Q: What does DFT-PBE give for ordered In0.25Ga0.5Al0.25P (Pm, #6) (+2% [001] uniaxial strain)?
A: The lattice constant a is 6.496 angstrom, the lattice constant b is 3.935 angstrom, the lattice parameter c is 7.008 angstrom, the density is 3.755 g cm⁻³, the mean nearest-neighbor separation is 2.409 angstrom and the shortest center-to-vertex distance in the Ga coordination polyhedron is 2.368 angstrom.

Q: What does DFT-PBE give for δ2-MoN (-1.5% [0001] uniaxial strain)?
A: The lattice constant a is 2.867 angstrom, the lattice parameter c is 5.604 angstrom, the density is 9.153 g cm⁻³, the mean nearest-neighbor separation is 2.169 angstrom, the shortest center-to-vertex distance in the N coordination polyhedron is 2.169 angstrom and the distance from N to its farthest first-shell neighbor is 2.169 angstrom.
Experiment gives unstrained MoN (hexagonal) a density of 9.18 g/cm³ (theoretical density).

Task: estimate the DFT-PBEsol result for ordered Sn0.5Si0.5O2 (C2221, #20) (+2% biaxial strain parallel to (001)).
Answer: lattice constant a 7.335 angstrom, lattice constant b 7.358 angstrom, lattice parameter c 7.423 angstrom, density 3.495 g cm⁻³, mean nearest-neighbor separation 1.692 angstrom and shortest center-to-vertex distance in the O coordination polyhedron 1.643 angstrom

Q: What does rev-vdW-DF2 give for ReSSe (P63mc, #186) (at p = 3 GPa)?
A: The lattice constant a is 3.122 angstrom, the lattice parameter c is 12.49 angstrom, the density is 9.360 g cm⁻³, the mean nearest-neighbor separation is 2.436 angstrom, the shortest center-to-vertex distance in the S coordination polyhedron is 2.367 angstrom and the distance from S to its farthest first-shell neighbor is 2.367 angstrom.

Task: estimate the DFT (LDA) result for Hg2ZnTe3 (Imm2, #44) (-0.75% biaxial strain parallel to (010)).
Answer: lattice constant a 4.405 angstrom, lattice constant b 13.40 angstrom, lattice parameter c 6.251 angstrom, density 7.643 g cm⁻³, mean nearest-neighbor separation 2.655 angstrom and shortest center-to-vertex distance in the Zn coordination polyhedron 2.591 angstrom

Q: What does DFT-PBEsol give for SnGe (Pmma) (at 6 GPa)?
A: The lattice constant a is 4.157 angstrom, the lattice constant b is 4.195 angstrom, the lattice parameter c is 5.965 angstrom, the density is 6.108 g cm⁻³, the mean nearest-neighbor separation is 2.506 angstrom and the minimum distance from Sn to any other atom is 2.566 angstrom.

Q: What does DFT-PBE give for NbWMo6 (Pmmm, #47) (+1.2% [100] uniaxial strain)?
A: The lattice constant a is 3.216 angstrom, the lattice constant b is 6.344 angstrom, the lattice parameter c is 6.345 angstrom, the density is 10.93 g cm⁻³, the mean nearest-neighbor separation is 2.752 angstrom and the shortest center-to-vertex distance in the W coordination polyhedron is 2.762 angstrom.

Q: What does DFT-PBE give for NdMn2Fe2Zn2 (Pmn21, #31)?
A: The lattice constant a is 4.084 angstrom, the lattice constant b is 7.821 angstrom and the lattice parameter c is 7.108 angstrom.

Q: What does rev-vdW-DF2 give for PbGe2SnTe5 (P3m1, #156) (P3m1 ordering, 40% unlike pairs)?
A: The lattice constant a is 4.269 angstrom, the lattice parameter c is 17.29 angstrom, the density is 6.750 g cm⁻³ and the mean nearest-neighbor separation is 2.971 angstrom.

Task: estimate the DFT-PBEsol result for LiC (Immm, #71).
Answer: lattice constant a 3.588 angstrom, lattice constant b 4.832 angstrom, lattice parameter c 5.341 angstrom, density 1.360 g cm⁻³ and mean nearest-neighbor separation 1.727 angstrom
In the lab, LiC (Immm) shows a = 3.656, b = 4.834, c = 5.442 Å (single crystal, powder X-ray diffraction, on the paper's own axes) and a density of 1.3 g/cm³ (orthorhombic).

Task: estimate the DFT-PBEsol result for LaCrGe3 (P63/mmc, #194) (-1% biaxial strain parallel to (0001)).
Answer: lattice constant a 6.065 angstrom, lattice parameter c 5.681 angstrom, density 7.501 g cm⁻³, mean nearest-neighbor separation 2.577 angstrom, shortest center-to-vertex distance in the Cr coordination polyhedron 2.461 angstrom and distance from Cr to its farthest first-shell neighbor 2.461 angstrom
Experimentally, unstrained LaCrGe3 (P63/mmc) has a = 6.198, c = 5.765 Å (polycrystal, 295 K, powder X-ray diffraction).

Task: estimate the PBE+U result for LiTm4MnO8 (Cmmm, #65).
Answer: lattice constant a 5.163 angstrom, lattice constant b 11.96 angstrom and lattice parameter c 5.155 angstrom

Task: estimate the DFT-PBE result for Mo3Mn2Al6 (P-1, #2).
Answer: lattice constant a 3.794 angstrom, lattice constant b 4.860 angstrom and lattice parameter c 9.974 angstrom

Q: What does DFT-PBE give for hcp Hf?
A: The lattice constant a is 3.202 angstrom, the lattice parameter c is 5.055 angstrom, the density is 13.21 g cm⁻³, the mean nearest-neighbor separation is 3.132 angstrom and the minimum distance from Hf to any other atom is 3.132 angstrom.
Measurements on Hf (P63/mmc) find a = 3.19, c = 5.05 Å (hcp) and a density of 13.1 g/cm³ (α, 300 K).

Task: estimate the DFT-PBEsol result for In3GaAs4 (Pmm2) (+2% biaxial strain in the (001) plane).
Answer: lattice constant a 4.310 angstrom, lattice constant b 8.644 angstrom, lattice parameter c 5.839 angstrom, density 5.449 g cm⁻³, mean nearest-neighbor separation 2.566 angstrom and shortest center-to-vertex distance in the Ga coordination polyhedron 2.490 angstrom

Task: estimate the PBE+D3(BJ) result for MoVS3Te (P3m1) (+1.2% biaxial strain in the (0001) plane).
Answer: lattice constant a 3.279 angstrom, lattice parameter c 11.99 angstrom, density 5.511 g cm⁻³, mean nearest-neighbor separation 2.440 angstrom, shortest center-to-vertex distance in the Te coordination polyhedron 2.712 angstrom and distance from Te to its farthest first-shell neighbor 2.712 angstrom